compound  space group  functional  remark  computed energy gap [eV]  measured
tetragonal OsTaSb<sub>3</sub>  P-4c2  DFT (r2SCAN)  -  0.12  -
CaZr3N4  Pm-3m  DFT (r2SCAN)  -  0.00  -
orthorhombic MgCaNaSbO  Pmmm  hybrid DFT (HSE06)  -  0.20  -
triclinic Li<sub>2</sub>Ba<sub>3</sub>ZrP<sub>4</sub>O<sub>16</sub>  P-1  hybrid DFT (HSE06)  -  5.47  -
hexagonal HfS<sub>2</sub>  P6<sub>3</sub>/mmc  hybrid DFT (HSE06)  -  1.03  HfS2 (P-3m1): band gap = 1.96 eV (n-type)
Cs2Hf6O13  C2/m  hybrid DFT (HSE06)  -  5.99  -
PtP2  R-3m  HSE06+D3  -  0.00  -
Ag2BeSiO4  #82  hybrid DFT (HSE06)  -  2.65  -
hexagonal BiTeCl  P6<sub>3</sub>mc  r2SCAN+rVV10  -  1.51  band gap = 0.7 eV (polar hexagonal layered, optical spectroscopy)
GeSiC2  Pmc21  DFT (r2SCAN)  -  2.49  -
Mg6NbO8  Cmmm  hybrid DFT (HSE06)  -  1.69  -
AlGa2CaON3  P6_3mc  DD-r2SCANH with spin-orbit coupling  -  4.56  -
zircon-type NdPO<sub>4</sub>  -  r2SCAN+rVV10  4f levels left out  6.17  -
filled skutterudite Fe<sub>4</sub>YP<sub>12</sub>  -  DFT (r2SCAN)  -  0.00  band gap = 0 eV (filled skutterudite, a metal, no gap)
trigonal Nb<sub>2</sub>Ca<sub>4</sub>O<sub>9</sub>  P3c1  hybrid DFT (HSE06)  -  5.01  -
TlNbO2F2  Amm2  hybrid DFT (HSE06)  -  3.93  -
IrO3  P6322  hybrid DFT (HSE06)  -  0.00  -
monoclinic CuAgSb<sub>2</sub>Se<sub>4</sub>  C2/c  HSE06 with spin-orbit coupling  -  1.42  -
orthorhombic RhGaZnO<sub>4</sub>  Imma  DD-r2SCANH with spin-orbit coupling  -  3.69  -
Ge7Se  C2/m  hybrid DFT (HSE06)  -  0.70  -
monoclinic YAsO<sub>3</sub>  P2<sub>1</sub>/c  hybrid DFT (HSE06)  -  5.14  -
orthorhombic BeKP  Pnma  hybrid DFT (HSE06)  -  2.78  -
half-Heusler TaFeSb  F-43m  DD-r2SCANH with spin-orbit coupling  -  1.31  band gap = 0.53 eV (room-temperature FTIR reflectance)
orthorhombic GaLuCs<sub>2</sub>O<sub>4</sub>  Cmc2<sub>1</sub>  r2SCANh  -  4.42  -